Simulation summary

| Crystal | Symmetry | System | experimental value | Method | Remark | Result |
|---|---|---|---|---|---|---|
| Cr2V3O9 | Cc, no. 9 | - | - | PBE+U | - | cell volume per atom 12.7 Å³ per atom |
| Mn3Co2Pt5 | P2/m, no. 10 | - | - | SevenNet-l3i5 (machine-learned potential) | - | bulk modulus K 171 GPa |
| Sn2PbSi5 | Pm | - | - | DFT-PBE | - | density of states within about 0.2 eV of the Fermi energy 0.033 states/eV per atom |
| HfTiO4 | I-4m2, no. 119 | - | - | DFT-PBE | doubtful | average electron effective mass 0.83 m_0 |
| monoclinic LiBO2 | - | -1.5% (001) biaxial strain | unstrained LiBO2 (P21/c): volume 9.26 Å³/atom (diffraction) | PET-MAD-S 1.6 (machine-learned potential) | - | cell volume per atom 9.3 Å³ per atom |
| SnSi2O6 | C2, no. 5 | - | - | PET-OMAD-S (machine-learned potential) | - | cell volume per atom 14.2 Å³ per atom |
| Rb2PtC2 | P-3m1 | - | - | DFT (LDA) | - | computed direct gap Eg,dir 1.060 eV |
| GeSi9 | Cm, no. 8 | under 1.5 GPa | - | DFT (LDA) | - | hole conductivity effective mass (directional harmonic mean) 0.208 m_0 |
| Ti2Fe4SnC | P4/mmm, no. 123 | - | - | PET-OMat-S (machine-learned potential) | - | elastic stiffness coefficient c11 288.7 GPa; elastic stiffness coefficient c12 146.0 GPa; elastic stiffness coefficient c13 164.7 GPa; elastic stiffness coefficient c33 262.6 GPa; elastic stiffness coefficient c44 -133.3 GPa |
| Rh2NiCu | Cm | - | - | DFT-r2SCAN | - | density of states within about 0.2 eV of the Fermi energy 1.331 states/eV per atom; mean Fermi speed 2.195 10⁵ m/s |
| FeCoO2 | R-3m | - | - | DFT-PBEsol | - | density of states within about 0.4 eV of the Fermi energy 1.002 states/eV per atom; spin polarization around the Fermi energy -65.91 %; max. atomic spin moment ms 3.613 Bohr magnetons; energy difference ΔE with respect to the P3m1 ordered configuration -5.740 meV/atom |
| AlGa2N3 | Cc, no. 9 | [100] axis strained uniaxially by -1.5% | - | TASK | - | average electron effective mass 0.25 m_0 |
| MnAuNiIn | F-43m, no. 216 | - | - | PET-OMat-S (machine-learned potential) | - | cell volume per atom 16.1 Å³ per atom |
| WFe | Cmmm, no. 65 | - | - | PET-OMat-S (machine-learned potential) | - | cell volume per atom 13.9 Å³ per atom |
| Ag9InGeBi | P3m1, no. 156 | - | - | PET-OMAD-S (machine-learned potential) | - | G_Hill 18.38 GPa; VRH Young's modulus 51.64 GPa; elastic stiffness coefficient c11 118.9 GPa; elastic stiffness coefficient c12 77.03 GPa; elastic stiffness coefficient c13 72.80 GPa; elastic stiffness coefficient c33 128.9 GPa |
| LaCu2AlO4 | C2/m, no. 12 | - | - | SevenNet-l3i5+D3(BJ) (machine-learned potential) | - | G_Hill 40.50 GPa; VRH Young's modulus 109.0 GPa; Poisson's ratio (Hill) 0.346; isotropic aggregate VP 5.622 km s⁻¹; transverse wave speed cT in a polycrystalline solid 2.726 km s⁻¹; Debye temperature (elastic) 382.1 K |
| NdIrAuSi3 | P-6m2, no. 187 | - | - | MACE-MPA-0 (machine-learned potential) | - | elastic stiffness coefficient c11 -16.38 GPa; elastic stiffness coefficient c12 286.2 GPa; elastic stiffness coefficient c13 100.2 GPa; elastic stiffness coefficient c33 250.4 GPa; elastic stiffness coefficient c44 7.02 GPa |
| Ga7P4As2Sb | R3m, no. 160 | [0001] axis strained uniaxially by +0.75% | - | DFT-PBE | - | mean lateral strain ε_lat -0.133 % |
| wurtzite-stannite Cu2ZnGeS4 | Pmn2_1, no. 31 | - | - | DFT-PBEsol | - | formation enthalpy -0.48 eV/atom |
| CoVO4 | Cmmm, no. 65 | - | - | DFT-r2SCAN | doubtful: it includes the strain energy of another functional's geometry | formation enthalpy -1.95 eV/atom |
| Sn7Ge3Si6 | Pm, no. 6 | +3% (010) biaxial strain | - | PET-MAD-S 1.6 (machine-learned potential) | - | ΔE vs. the undeformed cell 15.86 meV/atom; avg. in-plane stress (+ = tension) 3.058 GPa |
| ReMoO6 | P4/nmm, no. 129 | -1.5% (001) biaxial strain | - | DFT-PBE | - | density of states within about 0.4 eV of the Fermi energy 0.186 states/eV per atom; ΔE vs. the undeformed cell 8.874 meV/atom; avg. in-plane stress (+ = tension) -7.073 GPa |
| CO2 | C2, no. 5 | -4.5% (001) biaxial strain | unstrained CO2 (solid, Pa-3): density 1595.2 kg/m³, or 1.5952 g/cm³ (173.15 K, solid at equilibrium with its vapour) | DFT-PBEsol | - | a-axis length 5.788 Å; lattice constant b 9.542 Å; c lattice constant 4.072 Å; calculated density 2.806 g cm⁻³; average nearest-neighbor distance 1.376 Å; d_min(C–first shell) 1.364 Å |
| KPtIn | F-43m | - | - | SevenNet-0 (machine-learned potential) | - | cell volume per atom 27.9 Å³ per atom |
| Ti2Mo2S3Se5 | P3m1, no. 156 | in the unit cell of W2Mo2S3Se5 | - | DFT-PBEsol | - | density of states within about 0.4 eV of the Fermi energy 0.309 states/eV per atom |
| cuprite-type Au2O | - | - | - | PET-OMAD-S+D3(BJ) (machine-learned potential) | - | elastic stiffness coefficient c11 116.2 GPa; elastic stiffness coefficient c12 121.4 GPa; elastic stiffness coefficient c44 3.82 GPa |
| VPd3 | Pm-3m, no. 221 | - | VPd3 (I4/mmm): shear modulus 75.5 GPa (ultrasonic sound velocities at 10 MHz) | SevenNet-l3i5 (machine-learned potential) | not the ground state | G_Hill 66.14 GPa; VRH Young's modulus 176.6 GPa; elastic stiffness coefficient c11 234.0 GPa; elastic stiffness coefficient c12 150.7 GPa; elastic stiffness coefficient c44 90.19 GPa; Poisson's ratio (Hill) 0.335 |
| NaLiCr2F8 | Immm, no. 71 | - | - | DFT-PBEsol | - | cell volume per atom 11.8 Å³ per atom |
| Mn2AuAl | P4/mmm, no. 123 | - | - | DFT-PBE | - | density of states within about 0.4 eV of the Fermi energy 0.649 states/eV per atom; max. atomic spin moment ms 3.377 Bohr magnetons |
| Co5AgNi4 | P3m1 | - | - | EAM (force field) | - | elastic stiffness coefficient c44 46.86 GPa; Poisson's ratio (Hill) 0.336; isotropic aggregate VP 5.061 km s⁻¹; transverse wave speed cT in a polycrystalline solid 2.514 km s⁻¹; Debye temperature (elastic) 369.6 K |
| KInSe2 | I-42d | - | - | DFT-PBE | - | calculated density 3.786 g cm⁻³; average nearest-neighbor distance 2.787 Å; a-axis length 7.560 Å; c lattice constant 9.575 Å; mean distance between the potassium site and the 4 closest atoms 3.295 Å |
| KOsCa2O6 | Fm-3m, no. 225 | - | - | DFT-r2SCAN | - | density of states within about 0.2 eV of the Fermi energy 0.352 states/eV per atom; spin polarization around the Fermi energy 91.02 %; max. atomic spin moment ms 0.435 Bohr magnetons |